Calculated properties

compound & space group & case & theory & remark & result & measured \\
\hline
C$_{2}$Co$_{2}$Sm & Fddd & - & DFT (PBE) & - & enthalpy of formation -0.15 eV per atom & - \\
IrAsS & No. 31 & - & PET-MAD-S 1.6 (machine-learned potential) & - & shear modulus (VRH average) 93.23 GPa; isotropic Young's modulus in the Voigt–Reuss–Hill (VRH) scheme 232.1 GPa; Poisson's ratio (Hill) 0.245; longitudinal wave speed c$_L$ in a polycrystal 5.317 km/s; aggregate shear-wave velocity V$_S$ 3.090 km/s; Debye temperature from elastic constants 397.3 K & - \\
CdMgSTe & No. 160 & +2% biaxial strain in the (10-10) plane & PET-MAD-S 1.6 (machine-learned potential) & - & volume 29.4 Å³/atom & - \\
CdZn$_3$O$_4$ & No. 38 & - & HSE06@PBE & - & calculated band-gap energy 1.89 eV & CdZn3O4 (alloy, P63mc): band gap = 2.46 eV (film, near-band-edge luminescence) \\
CoPdSi2 & P21 & - & DFT (PBE) & - & volume 12.6 Å³/atom & - \\
Hg$_2$SeTe & No. 160 & - & DFT-LDA & - & shear modulus (VRH average) 14.06 GPa; isotropic Young's modulus in the Voigt–Reuss–Hill (VRH) scheme 38.62 GPa; c$_{11}$ 74.37 GPa; c$_{12}$ 40.69 GPa; c$_{13}$ 36.22 GPa; c$_{33}$ 80.83 GPa & - \\
Li3YV4O12 & P1 & - & PBE+U & - & magnetization M 0.10 μB/atom & - \\
Ga$_2$TeSe & No. 187 & P-6m2 order with 5% unlike pairs & r2SCAN+rVV10 & - & m$_h$* (harmonic average over directions) 0.208 m_0 & - \\
CrAsCl & No. 156 & - & r2SCAN+rVV10 & not the ground state & magnetization M 1.19 μB/atom & - \\
Ag$_6$InSn & No. 123 & +1% uniaxial strain along [001] & SevenNet-0 (machine-learned potential) & - & E$_{strained}$ − E$_{unstrained}$ 0.192 meV atom⁻¹; tension-positive uniaxial stress 0.322 GPa & - \\
K2NaGaP2 & Ibam & +1.5% uniaxial strain along [010] & DFT (PBE) & - & calculated minimum direct band gap 1.264 eV & - \\
Zr2MoRh3 & R-3m & -3% biaxial strain in the (0001) plane & PET-OMat-S (machine-learned potential) & - & volume 16.4 Å³/atom & - \\
MgMn$_2$S$_4$ & No. 227 & - & DFT-LDA & - & enthalpy of formation -0.82 eV per atom & - \\
Hg$_4$GaVO$_8$ & No. 22 & - & PBE+D3(BJ) & doubtful: the differences between the cells may be largely numerical noise or rounding & electron effective mass 0.42 m_0 & - \\
Ag2H2PCl & Pm & -0.5% biaxial strain in the (100) plane & PBE+D3(BJ) & - & calculated minimum direct band gap 0.979 eV & - \\
BaSrHfTiO6 & Pmmm & - & HSE06 hybrid DFT & doubtful: it includes the strain energy of another functional's geometry & energy difference ΔE with respect to the P42/mmc ordered configuration -1.939 meV atom⁻¹ & - \\
InTe & Fm-3m & -1% biaxial strain in the (001) plane & r2SCAN meta-GGA & - & lowest zone-center optical phonon frequency (negative if imaginary) 60.77 1/cm & - \\
Ba$_2$TiSnO$_6$ & No. 225 & at 4 GPa & PET-OMat-S (machine-learned potential) & without LO-TO splitting & maximum zone-center phonon frequency (no LO-TO splitting) 740 1/cm & - \\
CoAgAl & No. 156 & - & DFT (PBEsol) & - & volume 13.9 Å³/atom & - \\
ZnSO$_4$ & No. 216 & - & MACE-MPA-0+D3(BJ) (machine-learned potential) & - & volume 20.4 Å³/atom & ZnSO4 (Pnma): volume = 11.48 Å³/atom (diffraction) \\
InAl2SbAs2 & Imm2 & - & DFT (PBEsol) & - & m$_h$* (harmonic average over directions) 0.114 m_0 & - \\
hcp Fe & P63/mmc & - & DFT (PBE) & doubtful & a 2.458 Å; lattice parameter c 3.885 Å; crystallographic density D$_x$ 9.121 g/cm^3; mean nearest-neighbour distance 2.406 Å; shortest Fe nearest-neighbour distance 2.406 Å; d$_{max}$ from Fe to its first coordination shell 2.458 Å & Fe (bcc, Im-3m): density = 7.9 g/cm³ (298 K) \\
Ga$_2$AlSb$_3$ & No. 20 & - & r2SCAN meta-GGA & - & calculated minimum direct band gap 0.872 eV & - \\
Ag$_7$In$_3$ & No. 156 & -0.8% uniaxial strain along [0001] & LDA (VWN) & - & calculated band-gap energy 0.00 eV & - \\
tetragonal BaTiO$_3$ & No. 99 & -2% uniaxial strain along [001] & DFT (PBE) & - & lowest zone-center optical phonon frequency (negative if imaginary) -167.1 1/cm; ε$_∞$ (isotropic average) 5.983; long-wavelength refractive index n$_∞$ averaged over polarisation directions 2.446; birefringence (n$_e$ − n$_o$) -0.197 & unstrained BaTiO3 (P4mm): refractive index = 2.365 (at 546 nm), size of the birefringence = 0.064 (single crystal, at 600 nm); unstrained BaTiO3 (tetragonal perovskite, P4mm): electronic permittivity = 5.3 (single crystal, ellipsometry) \\
Pb$_3$SnO$_4$ & No. 74 & - & r2SCAN meta-GGA & doubtful: it includes the strain energy of another functional's geometry & energy difference ΔE with respect to the P4mm ordered configuration -10.33 meV atom⁻¹ & - \\
Sc$_3$InN$_4$ & No. 12 & C2/m order with 42% unlike pairs & DFT (PBEsol) & - & volume 11.5 Å³/atom & - \\
KMgBi & P4/nmm & +2.25% shear strain between [100] and [001] & PET-OMAD-S (machine-learned potential) & - & E$_{strained}$ − E$_{unstrained}$ 0.500 meV atom⁻¹; shear stress component 0.224 GPa & - \\
K2NiF4 & I4/mmm & - & DFT (PBEsol) & - & crystallographic density D$_x$ 3.437 g/cm^3; mean nearest-neighbour distance 2.169 Å; a 3.983 Å; lattice parameter c 12.96 Å; mean distance d$_{avg}$ of the 6 nearest atoms from the Ni site 1.991 Å & a = 4.006, c = 13.076 Å (tetragonal, X-ray powder diffraction) \\
GeGa2Se2Te2 & I-4m2 & on the lattice of GeSb2Se2Te2 & r2SCAN meta-GGA & - & electronic density of states near the Fermi level (within about 0.2 eV) 0.460 states/eV per atom & - \\
TiWSi$_4$ & No. 22 & - & r2SCAN meta-GGA & doubtful: it includes the strain energy of another functional's geometry & enthalpy of formation -0.38 eV per atom & - \\
HfWNi$_2$ & No. 47 & - & LAK & - & electronic density of states near the Fermi level (within about 0.2 eV) 0.913 states/eV per atom; avg. Fermi velocity v$_F$ 3.639 10⁵ m/s & - \\